According to GGA-PBEsol, rocksalt chromium mononitride in Fm-3m (remark: not the ground state) has a cell volume per atom of 8.4 Å³/atom. In experiments on it, the volume is 8.92 Å³/atom (diffraction). At the SevenNet-l3i5 (machine-learned potential) level, rhombohedral PbPtBr6 (lead platinum bromide) in R-3m (remark: doubtful: it relaxed to a cell whose proportions differ from the given one's by over 8%) shows a G_Hill of 5.75 GPa, an E_VRH of 15.32 GPa, a single-crystal elastic constant C11 of 17.61 GPa, a single-crystal elastic constant C12 of 8.96 GPa, a single-crystal elastic constant C13 of 12.39 GPa and a single-crystal elastic constant C33 of 50.08 GPa. According to AM05, tetragonal Nb2CoCu intermetallic in P4/mmm has a computed energy band gap of 0.00 eV. At the GGA-PBE level, orthorhombic ordered TiGa0.25Al0.75 in Pmmm (ε_biax = +0.5% in the (010) plane) shows an a of 2.839 Å, a lattice parameter b of 5.620 Å, a c-axis lattice parameter of 8.128 Å, a density ρ of 4.381 g/cm³, an avg. NN distance r_NN of 2.807 Å and a shortest Ga–neighbor distance in the first coordination shell of 2.810 Å. At the GGA-PBE level, NbTi3Si4 in Pmmm (+1.5% biaxial strain in the (100) plane) shows a d_max from Si to its first coordination shell of 2.971 Å and a strain perpendicular to the (100) plane of -1.322 %. At the GGA-PBE level, tetragonal ZrGeN2 in P4/mmm shows a cell volume per atom of 12.2 Å³/atom. According to GGA-PBEsol, marcasite-type nickel diantimonide has a DOS within ~0.4 eV of E_F of 0.438 states/eV per atom. According to GGA-PBE, Bi2RuFeO6 in R3 (remark: doubtful) has a cell volume per atom of 12.9 Å³/atom. According to LDA (VWN), cubic RuCoNi2 intermetallic in F-43m has a magnetic moment of 0.71 μ_B/atom. According to revTPSS, cubic lead metastannate in Pm-3m (at the lattice parameters of PbTiO3) has a computed lowest direct bandgap of 2.951 eV. Measurements on unstrained PbSnO3 (Fd-3m) find a band gap of 2.8 eV (powder, UV-vis diffuse reflectance). At the GGA-PBE level, cubic ordered Mg0.75Zn0.25O in Pm-3m shows a computed lowest direct bandgap of 3.223 eV. According to PBE0@PBE, Mg2CdZnS4 in P3m1 (on the lattice of Mg2CdZnSe4) has a computed energy band gap of 3.31 eV. At the GGA-PBE level, orthorhombic Cd2CrGe2 (cadmium chromium germanide) in Imm2 (at the lattice parameters of Hg2CrGe2) shows a DOS within ~0.2 eV of E_F of 0.373 states/eV per atom, a spin polarization near the Fermi level of 22.43 % and a largest atomic spin magnetic moment of 3.592 μ_B. According to HSEsol, cubic zirconium diselenide in Fm-3m has a computed energy band gap of 0.00 eV. When ZrSe2 (P-3m1) is measured, the band gap is 1.2 eV. At the GGA-PBEsol level, CaCu5-type lanthanum pentanickel (ε_biax = +0.8% in the (0001) plane) shows a strain perpendicular to the (0001) plane of -0.591 %. At the HSE level, orthorhombic AlBN2 in Amm2 (under an applied pressure of 1.5 GPa) shows a computed lowest direct bandgap of 4.078 eV. According to B3LYP, pyrite-type ruthenium disulphide in Pa-3 (under an applied pressure of 6 GPa) has a computed lowest direct bandgap of 2.639 eV. Experimentally, RuS2 (Pa-3) at ambient pressure has a smallest direct gap of 1.85 eV. According to SCAN, trigonal Sn2Zr4CN in P-3m1 (remark: doubtful: it includes the strain energy of another functional's geometry) has a heat of formation of -1.09 eV per atom. At the GGA-PBEsol level, Ti3PtAl4 in Pm shows a computed energy band gap of 0.00 eV. According to GGA-PBE, LaFe2CoSi2 in P6/mmm has a magnetic moment of 0.25 μ_B/atom. According to r²SCAN, thenardite (sodium sulphate) in Fddd (+3% biaxial strain in (001), no Poisson relaxation) has an avg. NN distance r_NN of 1.725 Å, a shortest Na–neighbor distance in the first coordination shell of 2.327 Å and a d_max from Na to its first coordination shell of 2.535 Å. According to GGA-PBEsol, orthorhombic LaScAl2O6 (lanthanum scandium aluminum oxide) in Imm2 (under an applied pressure of 3 GPa) has a cell volume per atom of 10.1 Å³/atom. At the rigid-ion Morse (force field) level, Al2O3 in R3m shows an energy per atom referenced to the C2/m structure of 88.31 meV/atom. At the r²SCAN level, silver subfluoride (Ag2F) in P-3m1 shows a single-crystal elastic constant C33 of 214.3 GPa, a single-crystal elastic constant C44 of 16.88 GPa, a ν (Hill average) of 0.396, a polycrystalline longitudinal sound velocity of 3.770 km s⁻¹, a transverse acoustic velocity v_T in polycrystalline form of 1.567 km s⁻¹ and a Θ_D (elastic) of 214.9 K.